First-principles data

Formula  Space group  System  Method  Volume [Å³ per atom]  expt.
LiMo2Ni7  C2/m  -  r²SCAN  11.6  -
V2MoO8  Pmmn  -  r2SCAN+rVV10  12.9  V2MoO8 (Cmm2): volume = 13.18 Å³/atom (diffraction)
Heusler LuCu2In  -  -  r²SCAN  17.1  volume = 17.24 Å³/atom (diffraction)
Gd4Ru3Pd  Im-3m  -  r²SCAN  20.4  -
Pt13Cu2Zn5 intermetallic  No. 10  -  r²SCAN  14.4  -
silver sulphide  No. 19  -  r2SCAN+rVV10  17.9  Ag2S (P21/c): volume = 18.93 Å³/atom (diffraction)
half-Heusler YbPdSb  -  -  r2SCAN+rVV10  23.3  volume = 22.42 Å³/atom (diffraction)
Hg4OF6  No. 137  -  r²SCAN  15.2  Hg4OF6 (P63mc): volume = 14.19 Å³/atom (diffraction)
Mg4Rh2Pt intermetallic  No. 139  -  r²SCAN  15.8  -
LiCa intermetallic  No. 221  -  r2SCAN+rVV10  31.9  -
ZrAsTe  No. 71  -  r2SCAN+rVV10  22.8  -
Y3Zr7Pt6 intermetallic  No. 38  -  r²SCAN  20.9  -
Cs2PtF6  P-3m1  -  r²SCAN  18.7  -
potassium sodium chromium oxide (K3NaCr2O8)  No. 164  -  r²SCAN  15.6  volume = 15.97 Å³/atom (diffraction)
Tb2CrN2S2  No. 139  -  r²SCAN  15.2  -
matlockite-type europium(III) oxychloride  -  -  r²SCAN  17.8  volume = 17.54 Å³/atom (diffraction)
ThAsS  P4/nmm  -  r2SCAN+rVV10  22.3  -
manganese iron gallium germanide (Mn5Fe13Ga7Ge3)  No. 25  -  r²SCAN  12.8  -
Cs3Mg(PH2)2(PO4)  No. 2  -  r²SCAN  22.6  -
barium thorium antimonide (BaThSb)  No. 139  -  r2SCAN+rVV10  36.3  -
dysprosium nickel silicide (DyNi2Si)  No. 62  without spin polarization  r²SCAN  14.9  -
gadolinium manganese silicide (GdMnSi)  No. 129  -  r²SCAN  19.7  -
titanium tungsten boride (TiWB4)  No. 71  -  r²SCAN  8.6  -
hunchunite (Au2Pb)  -  -  r²SCAN  21.7  volume = 20.75 Å³/atom (diffraction)
Th2Zn intermetallic  No. 140  -  PBE  27.0  volume = 27.15 Å³/atom (diffraction)
PrPd2In intermetallic  No. 194  -  r²SCAN  21.6  -
nickel cadmium antimonide (Ni6CdSb)  No. 123  -  r²SCAN  12.6  -
zirconium thallium nitride (Zr2TlN)  No. 166  -  r²SCAN  17.8  -
rubidium sodium molybdenum oxide (RbNaMoO4)  No. 82  -  r²SCAN  20.0  -
Ba2SrPt2 intermetallic  No. 148  -  r²SCAN  32.7  -
Ba3La4O9  R-3m  -  r²SCAN  18.4  -
L12 Pt3Ga  Pm-3m  -  PBE  15.3  Pt3Ga (P4/mbm): volume = 14.76 Å³/atom (diffraction)